orthorhombic Ba<sub>2</sub>LaYPd<sub>4</sub>(0 0 1) (Pmm2) by r2SCAN -> specific surface energy 0.23 J/m2
Hg7P4Cl6 (Pa-3) by r²SCAN+rVV10 -> density 6.89 g/cm³, E<sub>hull</sub> (compound itself excluded from the hull) -1 meV atom⁻¹, cohesive energy 2.17 eV per atom
As in Si(001) under −3% strain exposed to Sb at Δμ_Sb = −0.28 eV by r2SCAN -> surface energy (E<sub>surf</sub>) 0.651 J/m2, clearing potential Δμ<sub>clear</sub> -0.983 eV, separation from the nearest phase boundary 0.70 eV
orthorhombic Na<sub>2</sub>WO<sub>4</sub> (Cmcm) by r2SCAN -> average volume per atom 15.0 Å³/atom; vs experiment: Na2WO4 (Fd-3m): volume = 13.59 Å³/atom (298 K, diffraction)
SiO<sub>2</sub> with ATO topology at 340 K and 8 bar by PBE-D3(BJ) -> framework energy relative to the quartz phase 8.5 kJ/mol per T
Me2N–GeMe3 precursor at a temperature of 200 °C by B3LYP-D3(BJ) -> E<sub>TS</sub>(oxide) 0.00 eV, reaction energy ΔE on oxide -0.65 eV
tetragonal LuPaO<sub>4</sub> (P4/mmm) by r²SCAN, of the electrons alone -> index of refraction 2.253, double refraction 0.110
SrTiO3 (Cmcm) by r²SCAN+rVV10 -> net magnetic moment μ 0.00 μB/atom
tetragonal ThFe<sub>2</sub>Si<sub>2</sub> (I4/mmm), without spin polarization by PBE -> density 8.45 g/cm³, cohesive energy 5.75 eV per atom, N(E<sub>F</sub>) 0.70 per eV per atom
rhombohedral Na<sub>3</sub>AuS<sub>2</sub> (R-3c) by HSE06 -> computed band gap 3.45 eV
Ac2(AsO3)(AsO4) (Pm), neutral O vacancy, O-rich by r2SCAN -> E<sub>form</sub> 1.72 eV
tetragonal Pb<sub>2</sub>OF<sub>2</sub> (P4<sub>2</sub>/nmc), Tl dopant on a Pb site (Tl<sub>Pb</sub>) by the study of a defect (r²SCAN, against HSE06's band edges) -> defect formation enthalpy at mid-gap E<sub>F</sub> under the growth conditions most favourable to the defect 0.48 eV
BaRh (P63/mmc) by r2SCAN -> γ (most stable face and termination) 0.45 J/m2
SnS with Na impurities at 10^18.75 cm⁻³, grown at 520 °C under conditions corresponding to 1 on a scale from anion-poor (0) to anion-rich (1) by our DFT code (r²SCAN) (remark: in holes, at the solubility limit) -> base-10 logarithm of the doping limit per cm³ 20.51
monoclinic Ba<sub>3</sub>Se<sub>4</sub>I<sub>2</sub> (C2/c) by r²SCAN+rVV10 -> average volume per atom 35.9 Å³/atom
cubic Cu (Fm-3m) by PBE -> average volume per atom 11.9 Å³/atom; vs experiment: volume = 11.49 Å³/atom (180 K, diffraction)
SiMe(tBu)(iPr)(OMe), 240 °C by B3LYP-D3(BJ) energies with OrbMol vibrations in transition-state theory -> decimal logarithm of the selectivity in favour of oxide 5.14
GaIn3As4 at −1.5% strain by golden rule on k·p from HSE with spin-orbit coupling, exact exchange interpolated by composition -> radiative recombination coefficient B 0.812 10⁻¹⁰ cm³/s
TbTaC2 (R-3m) by r2SCAN (remark: 4f moments left out) -> net magnetic moment μ 0.00 μB/atom
AlN doped to 10^17.9 cm⁻³ with magnesium and grown at 650 °C in 10^0 bar of hydrogen with the anion chemical potential a fraction 1 of the way from the anion-poor to the anion-rich limit by VASP (PBEsol with hybrid band edges) (remark: hydrogen from H2 or its compound with the anion, whichever gives it the lower chemical potential) -> acceptor binding energy 1.22 eV
CoAu2O2 (P-3m1) by r2SCAN -> ΔE<sub>f</sub> -0.71 eV per atom
−1.5%-strained (111)-oriented diamond with a mixed 2:1 hydrogen/bromine termination by our DFT code (LDA) -> grafting energy (ΔE<sub>graft</sub>) 0.218 eV per site, ionization energy 5.16 eV
cubic ordered CsI<sub>0.25</sub>Cl<sub>0.75</sub> (Im-3m) by r²SCAN+rVV10 -> ΔE<sub>f</sub> -2.16 eV per atom
NaYNH (P4/mmm) by HSE06 -> ΔE<sub>f</sub> -0.84 eV per atom